DFT results

* BN (P63/mmc): HSE06 calculated smallest direct gap 6.546 eV; vs experiment: BN (hexagonal (layered), P63/mmc): smallest direct gap 6.42 eV (film, 300 K, photocurrent excitation spectroscopy)
* NbTiMo2 (Fm-3m): PET-OMAD-S (machine-learned potential) formation energy -0.08 eV/atom
* YScGaN3 (P3m1), -2.25% equibiaxial strain in (0001): PBEsol on HSE06 bands + spin-orbit coupling electron mobility at 300 K (mean over directions) 356.0 cm²/(V s), electron mobility at 300 K (in the strained plane, on average) 361.0 cm²/(V s), electron mobility at 300 K (normal to the strained plane) 346.0 cm²/(V s), hole mobility at 300 K (mean over directions) 171.3 cm²/(V s), hole mobility at 300 K (in the strained plane, on average) 88.29 cm²/(V s), hole mobility at 300 K (normal to the strained plane) 337.4 cm²/(V s)
* ScInN2 (R-3m): PBEsol+SOC (remark: doubtful: it includes the strain energy of another functional's geometry) formation energy -0.94 eV/atom